First-principles data

## Ga9 La3 Rh2 (Immm)
DFT (r2SCAN) results
cell volume per atom: 19.2 Å^3/atom

## C12H13BN8 (P2_1)
r2SCAN+rVV10 results
cell volume per atom: 9.3 Å^3/atom

## Cu1 Ni14 W1 (P4/mmm)
DFT (r2SCAN) results
cell volume per atom: 10.9 Å^3/atom

## Ca1 F8 Sr1 Zn2 (I-4)
DFT (r2SCAN) results
cell volume per atom: 13.5 Å^3/atom

## Ag2 Ba1 Ca2 (Cmc2_1)
DFT (r2SCAN) results
cell volume per atom: 33.8 Å^3/atom

## Cl5 Fr1 K4 (Immm)
r2SCAN+rVV10 results
cell volume per atom: 33.3 Å^3/atom

## C12H16Cs2N12O16Zn (C2/m)
r2SCAN+rVV10 results
cell volume per atom: 10.4 Å^3/atom

## NiWO4 (P21/c)
r2SCAN+U results
cell volume per atom: 10.9 Å^3/atom
expt.: NiWO4 (P2/c): volume = 10.65 Å³/atom (diffraction)

## Al9 Fe1 Sr1 (P6_3/mmc)
DFT (r2SCAN) results
cell volume per atom: 17.9 Å^3/atom

## Sr2Ni3AgSb4 (P-4m2)
DFT (r2SCAN) results
cell volume per atom: 21.8 Å^3/atom

## AgPt2Te3 (P-3m1)
DFT (r2SCAN) results
cell volume per atom: 24.6 Å^3/atom

## NaLiAlTi(PO4)3 (C2)
DFT (r2SCAN) results
cell volume per atom: 11.7 Å^3/atom